formula  symmetry  system  method  volume [Å³ per atom]  experimental value
Ba4N2HI  R-3m  +0.75% uniaxial strain along [0001]  r2SCAN  28.0  -
Ag1 Al1 Sc1 Sn1  Pmmm  -  LAK  20.3  -
Au3 Mg2 Sb1  P-3m1  -  r2SCAN  19.5  -
CrRh4CuGa2  P4/mmm  at 10 GPa  r2SCAN+rVV10  12.6  -
Ba2IrNiO6  Fm-3m  -  vdW-DF-C09  12.8  -
cubic tin telluride  -  uniaxially strained by -0.75% along [001]  HISS  32.3  unstrained SnTe (Fm-3m): volume = 31.11 Å³/atom (diffraction)
SrGeF6  Fm-3m  -  r2SCAN  18.7  -
Cd3 Se1 Te2  I-4m2  -  PBEsol  32.1  -
Ge1 Si5  P3m1  -  Tersoff (force field)  20.4  -
As2 O2 Se1  I4/mmm  -  SCAN  14.2  -
Al3PAsSb  Cm  -  LDA  23.6  -
Ag1 S2 Sc1  P3m1  -  PBEsol  20.1  -
Ag1 Co1 Sc1 Zn1  Imm2  -  PET-OMat-S (machine-learned potential)  15.8  -
Ge1 N4 Sn1 Zn2  I-4  -  PBEsol  12.3  -
Ba1 Ca4 Mg1  P4/mmm  -  WC  38.5  -
Cu3 Ta1 Ti2  P2/m  -  HSE06  14.5  -